HSE06@PBE predicts that a CaCN2(11-20) slab in R-3m (film 3.7 angstroms in thickness) has an ionization energy of 6.23 eV.
PBEsol predicts that SnSiGe2O8 in C2 has a bulk modulus of 14 GPa.
PBEsol predicts that TiNbAl6 in C2/m has a density of states within about 0.2 eV of the Fermi level of 0.332 states/eV per atom.
r2SCAN gives TaVC2 in P4/mmm a lattice constant a of 3.073 Å and a lattice constant c of 4.327 Å.
SevenNet-l3i5 (machine-learned potential) gives a neutral missing aluminum atom (VAl) in ScAlO3 in R32 (40-atom supercell, referenced to the pure elements) a defect formation energy of 10.37 eV.
PBEsol gives a hcp Cd(0001) slab (film 15.9 angstroms in thickness) a surface energy of 0.35 J/m2. Experimentally, Cd (phase not stated) has a mean surface energy of 0.67 J/m² (573 K).
LDA predicts that Hf3Ni2Si3 in Cmcm (remark: doubtful: it includes the strain energy of another functional's geometry) has an energy of formation of -0.94 eV/atom.
PBEsol gives HfMoN2 in P-6m2 a volume of 10.6 Å³/atom.
PBE+D3 gives an ultrathin sheet of CdI2-type SnSe2 (thickness of 5 layers) an ionization energy of 5.81 eV.
WC predicts that a neutral aluminum-on-niobium antisite defect (AlNb) in Ta2Nb2CuAgAl10 in I4/mmm (32-site supercell) has a density of states within about 0.4 eV of the Fermi level of 0.409 states/eV per atom.
RPBE predicts that a 2H-SiC(10-10) slab in P63mc (13.4-Å-thick slab passivated with hydrogen) has an ionization energy of 4.87 eV.
PBE gives a ScV2N2Br(11-20) slab in P-6m2 (film 6.2 angstroms in thickness) a work function of 3.55 eV.
LDA gives In3PAs2 in Imm2 (remark: doubtful) a shear modulus (Hill average) of 27.88 GPa, a Young's modulus (Hill average) of 73.08 GPa, a Poisson's ratio (Hill average) of 0.310, a Vickers hardness (empirical estimate) of 4.210 GPa, a longitudinal speed of sound in a polycrystal of 4.284 km/s and a transverse speed of sound in a polycrystal of 2.246 km/s.
HSEsol gives the (100) facet of stishovite (SiO2) in P42/mnm (film 8.4 angstroms in thickness) a computed smallest direct gap of 6.610 eV. Experimentally, bulk SiO2 (P42/mnm) has an optical gap of 8.75 eV (single crystal, 290 K, optical absorption threshold).
PBE gives NbW2Mo3 in Cmm2 a computed band gap of 0.00 eV.
LDA predicts that carbon substituting for nitrogen (CN) (site 2 of 2) in MoN in P31c (1/16 substitution) has a substitution energy of 1.54 eV.
r2SCAN gives HfZr3O8 in Amm2 a volume of 11.2 Å³/atom.
PET-OMat-S (machine-learned potential) predicts that a CsCl-type FeCo(110) slab (film 9.9 angstroms in thickness) has a surface energy of 2.31 J/m2.
PBE gives a neutral Hf vacancy (next to 6 N) in Hf2TiCN2 in P3m1 (24-atom cell) a density of states within about 0.4 eV of the Fermi level of 0.199 states/eV per atom.
PBE predicts that an InGa2Sb3(100) slab in Imm2 (film 8.8 angstroms in thickness) (remark: doubtful: it includes the strain energy of another functional's geometry) has a surface energy of 0.41 J/m2.
SCAN gives a neutral In vacancy in InN in F-43m (32-atom cell, In-rich) (remark: doubtful: it includes the strain energy of another functional's geometry) a defect formation energy of 6.20 eV.
HSE06 gives an InAl2SbAs2(100) slab in Imm2 (film 6.3 angstroms in thickness) an ionization energy of 5.36 eV.
PBEsol predicts that the (110) surface of Ta2V3CN4 in I4/mmm (6.3 Å film) has a mean distance to the nearest neighbour of 2.008 Å, a distance between the film's outermost nuclei of 4.581 Å and a shortest distance between two atoms of 1.907 Å.
LDA gives the (110) surface of MgAg in Pm-3m (6.9 Å film) a surface energy of 1.03 J/m2.